MgSnP2 [P-4m2] (temperature: 300) was studied in Boltzmann equation in r2SCAN, where its average κL (r2SCAN, 300 K) equals 28.2 W/m·K, its lattice contribution to the thermal conductivity along the least conducting axis at 300 K, calculated by solving the BTE with the r²SCAN functional equals 22.54 W/m·K, its anisotropy factor κ_lat(max)/κ_lat(min) at T = 300 K from the BTE with the r2SCAN meta-GGA equals 1.38, its mean relative phonon linewidth at 300 K (BTE, r2SCAN) equals 0.67 % and its wave-like tunneling fraction of the lattice thermal conductivity at 300 K from the Boltzmann transport equation with r2SCAN equals 0.16 %. LaTaO4 [Pna2_1] (temperature: 300) was studied in Boltzmann equation in r2SCAN, where its average κL (r2SCAN, 300 K) equals 2.21 W/m·K, its lattice contribution to the thermal conductivity along the least conducting axis at 300 K, calculated by solving the BTE with the r²SCAN functional equals 1.45 W/m·K, its anisotropy factor κ_lat(max)/κ_lat(min) at T = 300 K from the BTE with the r2SCAN meta-GGA equals 2.04, its mean phonon Γ/ω (r2SCAN, 300 K) equals 3.1 % and its wave-like tunneling fraction of the lattice thermal conductivity at 300 K from the Boltzmann transport equation with r2SCAN equals 33.00 %. Within Boltzmann equation in r2SCAN, VCr3Si [R3m] (temperature: 300) (remark: without scattering by spins) is found to have an average κL (r2SCAN, 300 K) of 59.4 W/m·K, a lattice contribution to the thermal conductivity along the least conducting axis at 300 K, calculated by solving the BTE with the r²SCAN functional of 56.20 W/m·K and an anisotropy factor κ_lat(max)/κ_lat(min) at T = 300 K from the BTE with the r2SCAN meta-GGA of 1.09. Nd2BeO4 [P2_1/c] (temperature: 300) was studied in Boltzmann equation in r2SCAN, where its average κL (r2SCAN, 300 K) equals 3.57 W/m·K, its anisotropy factor κ_lat(max)/κ_lat(min) at T = 300 K from the BTE with the r2SCAN meta-GGA equals 1.52, its mean phonon Γ/ω (r2SCAN, 300 K) equals 2.5 % and its wave-like tunneling fraction of the lattice thermal conductivity at 300 K from the Boltzmann transport equation with r2SCAN equals 13.49 %. Sr2Ge [Fm-3m] (temperature: 300) was studied in Boltzmann equation in r2SCAN, where its average κL (r2SCAN, 300 K) equals 3.62 W/m·K, its lattice contribution to the thermal conductivity along the least conducting axis at 300 K, calculated by solving the BTE with the r²SCAN functional equals 3.62 W/m·K, its anisotropy factor κ_lat(max)/κ_lat(min) at T = 300 K from the BTE with the r2SCAN meta-GGA equals 1.00, its mean relative phonon linewidth at 300 K (BTE, r2SCAN) equals 2.91 % and its wave-like tunneling fraction of the lattice thermal conductivity at 300 K from the Boltzmann transport equation with r2SCAN equals 3.64 %. Within Boltzmann equation in r2SCAN, Li2LuYFe2H12 [F-43m] (temperature: 300) is found to have an average κL (r2SCAN, 300 K) of 3.19 W/m·K, a lattice contribution to the thermal conductivity along the least conducting axis at 300 K, calculated by solving the BTE with the r²SCAN functional of 3.19 W/m·K, an anisotropy factor κ_lat(max)/κ_lat(min) at T = 300 K from the BTE with the r2SCAN meta-GGA of 1.00 and a mean phonon Γ/ω (r2SCAN, 300 K) of 3.5 %. Within Boltzmann equation in r2SCAN, KCaVO4 [P2_1/c] (temperature: 300) is found to have an average κL (r2SCAN, 300 K) of 1.17 W/m·K, a lattice contribution to the thermal conductivity along the least conducting axis at 300 K, calculated by solving the BTE with the r²SCAN functional of 0.83 W/m·K, an anisotropy factor κ_lat(max)/κ_lat(min) at T = 300 K from the BTE with the r2SCAN meta-GGA of 1.70, a mean relative phonon linewidth at 300 K (BTE, r2SCAN) of 5.40 % and a wave-like tunneling fraction of the lattice thermal conductivity at 300 K from the Boltzmann transport equation with r2SCAN of 31.13 %. Within Boltzmann equation in r2SCAN, RaSrGe [Pnma] (temperature: 300) is found to have an average κL (r2SCAN, 300 K) of 0.87 W/m·K, a lattice contribution to the thermal conductivity along the least conducting axis at 300 K, calculated by solving the BTE with the r²SCAN functional of 0.73 W/m·K, an anisotropy factor κ_lat(max)/κ_lat(min) at T = 300 K from the BTE with the r2SCAN meta-GGA of 1.32, a mean relative phonon linewidth at 300 K (BTE, r2SCAN) of 2.50 % and a wave-like tunneling fraction of the lattice thermal conductivity at 300 K from the Boltzmann transport equation with r2SCAN of 11.36 %. Within Boltzmann equation in r2SCAN, Be2GeSiP4 [I-4] (temperature: 300) is found to have an average κL (r2SCAN, 300 K) of 76.7 W/m·K, a lattice contribution to the thermal conductivity along the least conducting axis at 300 K, calculated by solving the BTE with the r²SCAN functional of 74.04 W/m·K, an anisotropy factor κ_lat(max)/κ_lat(min) at T = 300 K from the BTE with the r2SCAN meta-GGA of 1.05, a mean relative phonon linewidth at 300 K (BTE, r2SCAN) of 0.25 % and a wave-like tunneling fraction of the lattice thermal conductivity at 300 K from the Boltzmann transport equation with r2SCAN of 0.10 %. Within Boltzmann equation in r2SCAN, wurtzite AlAs (temperature: 300) is found to have an average κL (r2SCAN, 300 K) of 85.5 W/m·K, a lattice contribution to the thermal conductivity along the least conducting axis at 300 K, calculated by solving the BTE with the r²SCAN functional of 84.50 W/m·K, an anisotropy factor κ_lat(max)/κ_lat(min) at T = 300 K from the BTE with the r2SCAN meta-GGA of 1.02, a mean relative phonon linewidth at 300 K (BTE, r2SCAN) of 0.29 % and a wave-like tunneling fraction of the lattice thermal conductivity at 300 K from the Boltzmann transport equation with r2SCAN of 0.03 %. Experimentally, AlAs (F-43m) has a thermal conductivity of 91 W/(m K) (300 K, handbook value). MgAlIrS4 [Imma] (temperature: 300) was studied in Boltzmann equation in r2SCAN, where its average κL (r2SCAN, 300 K) equals 18.2 W/m·K, its lattice contribution to the thermal conductivity along the least conducting axis at 300 K, calculated by solving the BTE with the r²SCAN functional equals 14.99 W/m·K, its anisotropy factor κ_lat(max)/κ_lat(min) at T = 300 K from the BTE with the r2SCAN meta-GGA equals 1.55, its mean relative phonon linewidth at 300 K (BTE, r2SCAN) equals 0.65 % and its wave-like tunneling fraction of the lattice thermal conductivity at 300 K from the Boltzmann transport equation with r2SCAN equals 1.19 %. RbNbO3 [P4mm] (temperature: 300) was studied in Boltzmann equation in r2SCAN, where its average κL (r2SCAN, 300 K) equals 4.9 W/m·K, its lattice contribution to the thermal conductivity along the least conducting axis at 300 K, calculated by solving the BTE with the r²SCAN functional equals 2.72 W/m·K, its anisotropy factor κ_lat(max)/κ_lat(min) at T = 300 K from the BTE with the r2SCAN meta-GGA equals 2.21, its mean relative phonon linewidth at 300 K (BTE, r2SCAN) equals 3.35 % and its wave-like tunneling fraction of the lattice thermal conductivity at 300 K from the Boltzmann transport equation with r2SCAN equals 6.14 %.